[MACE-MPA-0 (machine-learned potential)] zinc-blende MgSe (F-43m): E_form = -1.26 eV atom⁻¹; vs expt.: MgSe (phase not stated): formation enthalpy -65.2 kcal/mol (298 K)
[LAK] Sr2NCl (R-3m): theoretical minimum vertical band gap = 2.225 eV
[DFT-PBE] ScP2 (P6/mmm): average volume per atom = 16.9 Å^3/atom
[DFT (LDA)] Hf2NbC2N (P3m1), on the lattice of Hf2ZrC2N: DOS within ~0.2 eV of E_F = 0.279 states/eV per atom
[DFT-r2SCAN] AlB2-type ZrB2 (P6/mmm): DOS within ~0.2 eV of E_F = 0.095 states/eV per atom, intraband plasma frequency ω_p (isotropic average) = 4.512 eV, ab-plane unscreened plasma frequency = 4.577 eV, c-axis Drude plasma frequency = 4.379 eV, ρ_0λ averaged over transport directions = 23.08 10⁻¹⁶ Ω m², ab-plane ρ × λ = 22.42 10⁻¹⁶ Ω m²
[GW (G0W0@PBE)] LiI (P6_3mc, hexagonal), applied [11-20]–[0001] shear of +4.5% (remark: doubtful: the cells may differ in a second way, such as a distortion that only some of them made, so their differences needn't come from the stated change): theoretical energy band gap = 6.27 eV; vs expt.: LiI (P63mc): optical gap 6.12 eV (film, exciton spectrum)
[DFT-PBEsol] Cd2TeS (P-4m2, tetragonal): Hill shear modulus = 14.89 GPa, E_VRH = 40.65 GPa, maximum zone-centre vibrational frequency of the computational cell = 252.5 cm⁻¹, energy of mixing ΔE_mix (reference states: CdTe and CdS, both in space group F-43m) = 37.28 meV per atom, ν (Hill average) = 0.365, longitudinal acoustic velocity (polycrystalline average) = 3.578 km/s
[DFT-PBEsol] Ti2AlC MAX phase (P6_3/mmc, hexagonal), +1.5% biaxial strain parallel to (0001): intrinsic resistivity at 300 K = 11.9 uOhm cm; vs expt.: unstrained Ti2AlC (P63/mmc): resistivity 23 μΩ cm (300 K)
[DFT-r2SCAN] Hf3CN2 (P-3m1): average volume per atom = 11.9 Å^3/atom
[DFT-PBEsol] IrCu (Pmmn): average volume per atom = 13.0 Å^3/atom
[DFT-PBEsol] Al2PAs (R-3m, rhombohedral): B_0 = 98 GPa
[DFT-r2SCAN] HfTiCN (P3m1, trigonal), same cell size and shape as HfMoCN: ab-plane ρ × λ = 13.80 10⁻¹⁶ Ω m², c-axis resistivity–mean free path product = 8.070 10⁻¹⁶ Ω m²
[DFT-PBEsol] NbRu2Ta (Fm-3m, cubic) (remark: doubtful: the cell is unstable against strain in DFT): stiffness matrix element C11 = 150.6 GPa, stiffness matrix element C12 = 322.3 GPa, stiffness matrix element C44 = 80.65 GPa
[PET-MAD-S 1.6 (machine-learned potential)] AlBNP (P3m1, trigonal), +2.4% biaxial strain parallel to (0001): average volume per atom = 12.0 Å^3/atom
[PBEsol+SOC] B2 TiOs (Pm-3m, cubic): DOS within ~0.2 eV of E_F = 0.212 states/eV per atom
[DFT-PBEsol] body-centered cubic Ta, +0.5% biaxial strain parallel to (001): intrinsic resistivity at 300 K = 12.7 uOhm cm; vs expt.: unstrained Ta (Im-3m): resistivity 12.45 μΩ cm (293 K)